At the rVV10 level, c-boron nitride shows a mean κ_lat (T = 300 K) of 712.3 W m⁻¹ K⁻¹ and a mean κ_lat of the monoisotopic crystal at T = 300 K of 1530 W m⁻¹ K⁻¹. Measurements on it find a thermal conductivity of 6 W/(cm K) (cubic, polycrystal).
According to r²SCAN, rutile MoO2 (space group P42/mnm) (remark: without LO-TO splitting) has a maximum zone-center phonon frequency (no LO-TO splitting) of 605 1/cm. As measured, MoO2 (monoclinic, P21/c) has a highest zone-centre phonon of 740 cm⁻¹ (film, Raman spectroscopy).
According to PBEsol, LuBiO3 (space group R-3) (at 2 GPa) (remark: without LO-TO splitting) has a maximum zone-center phonon frequency (no LO-TO splitting) of 558 1/cm.
According to PBEsol, BaNi2Al2 (space group C2/m) has a cell volume per atom of 19.8 Å³/atom.
At the LDA level, Hf2TiSiC4 (space group P3m1) (at 2 GPa) shows a calculated lowest direct band-gap energy E_dir of 0.956 eV.
At the HSE06 level, La3Y3Li3Mg2Al (space group Imm2) shows a formation energy from the elements of -0.10 eV/atom.
At the PET-OMat-S (machine-learned potential) level, In4NP2As (space group P-4m2) shows an incompressibility of 64 GPa.
According to r2SCAN+D3(BJ), ReMo3S4Se2Te2 (space group P3m1) has an elastic stiffness coefficient c33 of 52.35 GPa, an elastic stiffness coefficient c44 of 16.92 GPa and a Poisson's ratio (Voigt–Reuss–Hill average) of 0.264.
According to PET-OMat-S+D3(BJ) (machine-learned potential), ScBr2I (space group C2/m) has a cell volume per atom of 32.8 Å³/atom.
At the HSE06 level, SrTiIrGa (space group F-43m) shows a cell volume per atom of 17.9 Å³/atom.
At the r2SCAN+D4 level, Zn2Ga2O5 (space group R3m) ((10-10)-plane biaxial strain: -3%) shows an energy difference ΔE with respect to the unstrained lattice of 14.35 meV atom⁻¹ and an average in-plane normal stress (+ tensile, − compressive) of -7.067 GPa.
At the LDA level, PdAu4Sn (space group C2/m) shows a cell volume per atom of 17.1 Å³/atom.